Task: estimate the PET-MAD-S 1.6 (machine-learned potential) result for Pb3Sn3Se2Te4 [C2/m].
Answer: atomic volume 32.4 Å3/atom

Q: What does MGGAC give for Mn3GeSn2 [P6/mmm] (no spin)?
A: The density of electronic states g(E) within roughly 0.4 eV on either side of the Fermi level is 1.249 states/eV per atom.

Task: estimate the PBEsol result for MoMgF6 [P-31c] (-1.6% biaxial strain in the (0001) plane).
Answer: density of electronic states g(E) within roughly 0.4 eV on either side of the Fermi level 0.507 states/eV per atom, spin polarization near the Fermi level 99.99 %, max. atomic spin moment ms 1.244 μ_B, strain energy Es 0.686 meV atom⁻¹ and mean biaxial stress (tension positive) -0.697 GPa

Task: estimate the r2SCAN result for SnTl4Se8 [R3m] (-0.75% uniaxial strain along [0001]).
Answer: calculated bandgap energy 0.00 eV

Q: What does r2SCAN give for Mg4MnCd3S4Te4 [Cm] (+3% uniaxial strain along [010])?
A: The distance from magnesium to the furthest atom in its first coordination sphere is 2.790 angstrom and the average Poisson strain is -1.089 %.

Task: estimate the r2SCAN result for PdAuIn2 [P-3m1].
Answer: lattice parameter a 4.237 angstrom, c-axis length 5.493 angstrom, ρ 10.36 g/cc and mean NN distance 2.754 angstrom

Q: What does HSE06+BSE give for ReRb3O4 [Imm2]?
A: The Eb^exc of the direct-exciton ground state is 2.525 eV and the excitation energy of the lowest-lying bright excitonic state is 2.410 eV.

Task: estimate the r2SCANh result for Hg4Pb4S7Se [P3m1].
Answer: calculated minimum direct band gap 0.671 eV

Task: estimate the PBEsol result for Pb3CdSe2Te2 [R3m].
Answer: atomic volume 29.2 Å3/atom

Task: estimate the PBEsol result for Ga2Au2Pd3 [C2/m] (remark: without LO-TO splitting).
Answer: highest-frequency Γ mode without LO–TO splitting 216 1/cm

Task: estimate the PET-OMat-S (machine-learned potential) result for VSi2 [I4/mmm].
Answer: C44 180.3 GPa and polycrystalline Poisson's ratio ν (Hill average) 0.250
When VSi2 (P6222) is measured, the Poisson's ratio is 0.158 (single crystal, Hill average of measured single-crystal elastic constants).

Q: What does PBEsol give for ZnPd3Dy2Si4 [P-4m2]?
A: The E_form is -0.84 eV/atom.